DFT results

- rhombohedral K₄Co₇Pb₂ in #166: PBE largest spin moment on one atom 1.790 μB
- CuNiO₄, 2D form, in-plane strain: +3%, biaxial: HSE06 largest spin moment on one atom 0.329 μB
- orthorhombic LuFeSn₃Ge in #65: PBE largest spin moment on one atom 1.830 μB
- hexagonal ordered Ba₀.₅Sr₀.₅MnO₃ in #187, uniaxial [11̄00] strain of +2.4%, laterally clamped: LDA+U (remark: not the ground state) largest spin moment on one atom 3.007 μB
- orthorhombic Ag₅VO₄ in #31: PBE+U largest spin moment on one atom 0.000 μB
- cubic Ba₂LuRuO₆ in #225: PBEsol (remark: not the ground state; doubtful: the smearing may have much effect on the result) largest spin moment on one atom 1.843 μB; vs expt.: ordered moment = 2.43 μB (for Ru, with the magnetic form factor of Zr⁺, at 5 K, by neutron diffraction, on a powder)
- Li4V3Co3O12 in F222: PBE+U largest spin moment on one atom 2.600 μB
- Ba3CoGaO6 in R-3c: PBE+U largest spin moment on one atom 0.000 μB
- Cr2OSI2 in Pmm2, at 2 GPa: rev-vdW-DF2 largest spin moment on one atom 2.941 μB
- cubic VNiSb in #216: PBE largest spin moment on one atom 1.735 μB
- H2FeO2, sheet, +0.5% biaxial strain in its plane: HSE06 largest spin moment on one atom 3.513 μB
- hexagonal Gd₂CoSi₃ in #191: PBE+U largest spin moment on one atom 6.920 μB
- orthorhombic Mn₂SnS₄ in #65: WC largest spin moment on one atom 4.248 μB
- cubic Pt₃Fe in #221, cell parameters taken from Ni₃Fe: PBE largest spin moment on one atom 2.408 μB, Poisson's ratio (Hill average) 0.350, longitudinal speed of sound in a polycrystal 6.973 km/s, transverse speed of sound in a polycrystal 3.352 km/s, elastic Debye temperature 503.0 K; vs expt.: unstrained Pt3Fe (phase not stated): ordered moment = 3.3 μB (for Fe)
- tetragonal MnRu₂O₄ in #141: r²SCAN largest spin moment on one atom 4.430 μB
- rhombohedral Sr₂LaRuO₆ in #148: LDA largest spin moment on one atom 1.509 μB